Calculated properties

GeSi (space group Iba2, #45) by PET-MAD-S 1.6 (machine-learned potential) (remark: metallic, and in good metals electrons carry most of the heat; the lattice part leaves out scattering by electrons, so may be too high) -> κl,avg (300 K) 18.38 W/m·K, κl,avg (300 K, no isotope scattering) 19.54 W/m·K
indium gallium aluminum arsenide (InGa2Al3As6) (space group P3m1, #156) by PET-OMat-S (machine-learned potential) -> κl,avg (300 K) 18.11 W/m·K, lattice thermal conductivity κ⊥ (normal to c) at room temperature 21.14 W/m·K, κL,c(300 K) 12.05 W/m·K, κl,avg (300 K, no isotope scattering) 18.27 W/m·K
scandium copper gallium oxide (ScCu2GaO4) (space group P-3m1, #164) by DFT (PBEsol) (remark: doubtful: two programs disagree under PBEsol) -> κl,avg (300 K) 13.98 W/m·K, lattice thermal conductivity κ⊥ (normal to c) at room temperature 11.13 W/m·K, κl,avg (300 K, no isotope scattering) 14.19 W/m·K
AsO2 (space group C2/c, #15) by PET-OMat-S (machine-learned potential) -> κl,avg (300 K) 5.695 W/m·K, κl,avg (300 K, no isotope scattering) 5.696 W/m·K
beryllium zinc selenide (BeZnSe2) (space group I-42d, #122) by PET-OMAD-S (machine-learned potential) -> κl,avg (300 K) 17.23 W/m·K, lattice thermal conductivity κ⊥ (normal to c) at room temperature 17.57 W/m·K, κL,c(300 K) 16.54 W/m·K, κl,avg (300 K, no isotope scattering) 18.63 W/m·K
NaSbTe2 (space group R-3m, #166) by PET-OMat-S (machine-learned potential) -> κl,avg (300 K) 0.895 W/m·K, lattice thermal conductivity κ⊥ (normal to c) at room temperature 1.064 W/m·K, κL,c(300 K) 0.558 W/m·K, κl,avg (300 K, no isotope scattering) 0.898 W/m·K [measured: NaSbTe2 (alloy, Fm-3m): thermal conductivity 0.75 W/(m K) (300 K)]
ZnTe (space group Pnma) by PET-MAD-S 1.6 (machine-learned potential) (remark: doubtful: it relaxed to a cell whose proportions differ from the given one's by over 8%) -> κl,avg (300 K) 2.437 W/m·K, κl,avg (300 K, no isotope scattering) 2.462 W/m·K [measured: ZnTe (cubic, F-43m): thermal conductivity 0.18 W/(cm K) (300 K)]
Si (space group Ia-3), +1.5% biaxial strain in the (110) plane by DFT (r2SCAN) (remark: metallic, and in good metals electrons carry most of the heat; the lattice part leaves out scattering by electrons, so may be too high) -> κl,avg (300 K) 36.02 W/m·K, κl,avg (300 K, no isotope scattering) 37.26 W/m·K [measured: unstrained Si (Ia-3): thermal conductivity 20 W/(m K) (polycrystal, 300 K, measured total)]
hafnium zirconium sulfide (HfZr2S6) (space group P-31m, #162) by rev-vdW-DF2 -> κl,avg (300 K) 7.697 W/m·K, lattice thermal conductivity κ⊥ (normal to c) at room temperature 10.47 W/m·K, κL,c(300 K) 2.151 W/m·K, κl,avg (300 K, no isotope scattering) 7.758 W/m·K
AlBBaF2O3 (space group P63/m, #176) by PET-MAD-S 1.6+D3(BJ) (machine-learned potential) -> κl,avg (300 K) 3.596 W/m·K, lattice thermal conductivity κ⊥ (normal to c) at room temperature 3.809 W/m·K, κL,c(300 K) 3.169 W/m·K, κl,avg (300 K, no isotope scattering) 3.638 W/m·K
GeSSn2Te2 (space group P3m1, #156) by DFT (PBEsol) (remark: doubtful: two programs disagree under PBEsol) -> κl,avg (300 K) 0.864 W/m·K, lattice thermal conductivity κ⊥ (normal to c) at room temperature 0.864 W/m·K, κL,c(300 K) 0.863 W/m·K, κl,avg (300 K, no isotope scattering) 0.865 W/m·K
scandium gold tin germanide (Sc4Au4SnGe3) (space group P-43m, #215) by PET-OMat-S (machine-learned potential) -> κl,avg (300 K) 8.178 W/m·K, κl,avg (300 K, no isotope scattering) 8.212 W/m·K
YAuS2 (space group R-3m) by PET-OMat-S (machine-learned potential) -> κl,avg (300 K) 4.044 W/m·K, lattice thermal conductivity κ⊥ (normal to c) at room temperature 3.541 W/m·K, κL,c(300 K) 5.051 W/m·K, κl,avg (300 K, no isotope scattering) 4.050 W/m·K
Cd3STe2 (space group P3m1) by PET-OMat-S (machine-learned potential) -> κl,avg (300 K) 2.960 W/m·K, lattice thermal conductivity κ⊥ (normal to c) at room temperature 2.974 W/m·K, κL,c(300 K) 2.931 W/m·K, κl,avg (300 K, no isotope scattering) 2.990 W/m·K
B3Ba4N6Na (space group Im-3m, #229) by DFT (r2SCAN) -> κl,avg (300 K) 2.234 W/m·K, κl,avg (300 K, no isotope scattering) 2.234 W/m·K
Ga3AlAs4 (space group Amm2) by PET-MAD-S 1.6 (machine-learned potential) -> κl,avg (300 K) 31.50 W/m·K, κl,avg (300 K, no isotope scattering) 32.10 W/m·K
indium gallium aluminum arsenide (In2Ga3AlAs6) (space group Pmm2, #25) by PET-MAD-S 1.6 (machine-learned potential) -> κl,avg (300 K) 16.34 W/m·K, κl,avg (300 K, no isotope scattering) 16.45 W/m·K
GeSc2Te4 (space group C2/m, #12) by PET-MAD-S 1.6 (machine-learned potential) -> κl,avg (300 K) 1.062 W/m·K, κl,avg (300 K, no isotope scattering) 1.066 W/m·K
GeHfO4 (space group P-421m, #113) by DFT (PBEsol) (remark: doubtful: two programs disagree under PBEsol) -> κl,avg (300 K) 8.728 W/m·K, lattice thermal conductivity κ⊥ (normal to c) at room temperature 8.192 W/m·K, κL,c(300 K) 9.800 W/m·K, κl,avg (300 K, no isotope scattering) 8.792 W/m·K
antifluorite Li2O by PET-OMat-S (machine-learned potential) -> κl,avg (300 K) 19.91 W/m·K, κl,avg (300 K, no isotope scattering) 20.62 W/m·K
zinc-blende BP by DFT (r2SCAN) -> κl,avg (300 K) 471.4 W/m·K, κl,avg (300 K, no isotope scattering) 524.4 W/m·K [measured: thermal conductivity 540 W/(m K)]
Mg2SSe (space group P-4m2, #115) by PET-MAD-S 1.6 (machine-learned potential) -> κl,avg (300 K) 21.64 W/m·K, lattice thermal conductivity κ⊥ (normal to c) at room temperature 23.44 W/m·K, κL,c(300 K) 18.04 W/m·K, κl,avg (300 K, no isotope scattering) 23.29 W/m·K
NaYSeTe (space group R3m) by DFT (r2SCAN) -> κl,avg (300 K) 2.674 W/m·K, lattice thermal conductivity κ⊥ (normal to c) at room temperature 3.376 W/m·K, κL,c(300 K) 1.270 W/m·K, κl,avg (300 K, no isotope scattering) 2.713 W/m·K
AlB4N5 (space group I-4m2, #119), +1% uniaxial deformation along [110] by PET-MAD-S 1.6 (machine-learned potential) -> κl,avg (300 K) 260.2 W/m·K, lattice thermal conductivity κ⊥ (normal to c) at room temperature 320.7 W/m·K, κl,avg (300 K, no isotope scattering) 307.9 W/m·K
ScO2 (space group C2/m) by PET-OMAD-S (machine-learned potential) -> κl,avg (300 K) 23.41 W/m·K, κl,avg (300 K, no isotope scattering) 23.43 W/m·K
2H-CSi, +0.5% uniaxial deformation along [11-20] by PET-MAD-S 1.6 (machine-learned potential) -> κl,avg (300 K) 436.9 W/m·K, lattice thermal conductivity κ⊥ (normal to c) at room temperature 458.8 W/m·K, κL,c(300 K) 393.1 W/m·K, κl,avg (300 K, no isotope scattering) 479.7 W/m·K [measured: unstrained CSi (4H, P63mc): thermal conductivity 345 W/(m K) (single crystal, along c, 300 K, semi-insulating); unstrained CSi (6H, P63mc): thermal conductivity 490 W/(m K) (single crystal, in the basal plane, 300 K, high purity); unstrained CSi (hexagonal (listed as wurtzite), P63mc): thermal conductivity 4.9 W/(cm K)]
chalcopyrite CuInSe2 (space group I-42d), -1.6% uniaxial strain along [110] by PET-MAD-S 1.6 (machine-learned potential) -> κl,avg (300 K) 6.066 W/m·K, lattice thermal conductivity κ⊥ (normal to c) at room temperature 5.927 W/m·K, κL,c(300 K) 6.344 W/m·K, κl,avg (300 K, no isotope scattering) 6.101 W/m·K [measured: unstrained CuInSe2 (I-42d): thermal conductivity 0.086 W/(cm K) (273 K); unstrained CuInSe2 (chalcopyrite, I-42d): thermal conductivity 0.086 W/(cm K), thermal conductivity 3.7 W/(m K) (300 K)]
BGaNP (space group P3m1, #156), P = 8 GPa by PET-MAD-S 1.6 (machine-learned potential) -> κl,avg (300 K) 156.0 W/m·K, lattice thermal conductivity κ⊥ (normal to c) at room temperature 184.3 W/m·K, κL,c(300 K) 99.42 W/m·K, κl,avg (300 K, no isotope scattering) 169.4 W/m·K
beryllium zinc telluride (BeZnTe2) (space group P-4m2, #115) by DFT (r2SCAN) -> κl,avg (300 K) 19.96 W/m·K, lattice thermal conductivity κ⊥ (normal to c) at room temperature 21.06 W/m·K, κL,c(300 K) 17.75 W/m·K, κl,avg (300 K, no isotope scattering) 21.89 W/m·K
GeLiP (space group R3m, #160) by DFT (r2SCAN) (remark: doubtful: two programs disagree under PBEsol) -> κl,avg (300 K) 3.691 W/m·K, lattice thermal conductivity κ⊥ (normal to c) at room temperature 4.798 W/m·K, κl,avg (300 K, no isotope scattering) 3.760 W/m·K
TiFeTe (space group F-43m) by PET-OMat-S+D3(BJ) (machine-learned potential) -> κl,avg (300 K) 25.47 W/m·K, κl,avg (300 K, no isotope scattering) 26.87 W/m·K
indium phosphide (InP) by PET-MAD-S 1.6 (machine-learned potential) -> κl,avg (300 K) 74.43 W/m·K, κl,avg (300 K, no isotope scattering) 75.19 W/m·K [measured: thermal conductivity 0.7 W/(cm K) (zincblende, 300 K)]